crystal, symmetry, system, theory, remark, mean atomic volume [Å³/atom], measured
Cu2SiO4, I-42d, +0.8% biaxial strain in the (001) plane, PBEsol, doubtful, 11.1, -
CdCN2, R-3m, -, LDA, -, 12.6, volume 13.10 Å³/atom (diffraction)
zinc-blende BAs, -, under uniaxial strain of +0.8% in the [110] direction, LDA, -, 13.4, unstrained BAs (F-43m): volume 13.63 Å³/atom (diffraction)
CsP3, I4/mcm, -, MACE-MPA-0 (machine-learned potential), doubtful: it relaxed to a cell whose proportions differ from the given one's by over 8%, 35.3, -
Y3Zn2CdIn6, C2/m, -1% uniaxial strain along [010], PBEsol, -, 22.1, -
NaBiS2, R-3m, -, WC, -, 30.0, -
Ta2W2Ru, I4/mmm, -, LAK, -, 16.7, -
Ba3SeO6, R-3, -, r2SCAN, -, 15.8, -
BeMg3Te3S, Cm, -, PBEsol, -, 27.5, -
B2 PdCu, Pm-3m, -, optB88-vdW, -, 13.7, volume 13.34 Å³/atom (diffraction)
Ir2C, Pnnm, -, PBEsol, -, 11.9, -
ZrAl3, Pm-3m, at a pressure of 12 GPa, r2SCAN, -, 15.6, ZrAl3 (I4/mmm) at ambient pressure: volume 17.28 Å³/atom (diffraction)
NaLiSrSe2, P3m1, -, PBEsol, -, 25.1, -
ordered In0.5Ga0.5S, R3m, -, rVV10, -, 24.7, -
Zr2S, P-3m1, -, optPBE-vdW, -, 20.5, -
IrPtCu2, P4mm, -, PBEsol, -, 13.0, -
Y3Ru2Au, P4/mmm, -1.5% uniaxial strain along [100], r2SCAN, -, 20.6, -
AlN, R3m, at 2.5 GPa, r2SCAN, -, 10.3, AlN (P63mc) at ambient pressure: volume 10.43 Å³/atom (diffraction)
YTaB4, P6/mmm, -, MS1, -, 10.3, -
Ga2Se3, I4_1md, biaxially strained by +1.2% in the (001) plane, r2SCAN, -, 28.7, unstrained Ga2Se3 (Cc): volume 24.56 Å³/atom (diffraction)
SiO2, C222_1, under uniaxial strain of +3% in the [001] direction, non-SCC DFTB (tight binding), -, 14.3, unstrained SiO2 (C2221): volume 15.08 Å³/atom (diffraction)
LaSi2Al2, I4/mmm, -, r2SCAN, -, 19.2, -
Y2Pt2Te, P-6m2, -, PBEsol, -, 24.9, -
FeNi4, I4/m, -, LDA, -, 10.2, -
AuLi4, I4/mmm, -, PBEsol, -, 16.8, -
Ta2RuCN2, Pm, -, r2SCAN+SOC, -, 11.5, -
Pd8B3C, P422, -, HISS, -, 11.6, -
CuGaSTe, I212121, -, LDA, -, 21.9, -
Li3SO4F, P-43m, -, PBEsol, -, 10.1, -
TiWCAs, P-6m2, -, SCAN, -, 13.0, -
LiH2I, P2_1/m, -, SevenNet-0+D3(BJ) (machine-learned potential), doubtful, 18.5, -
ordered InAs0.75Sb0.25, R3m, -, PBEsol, -, 29.8, -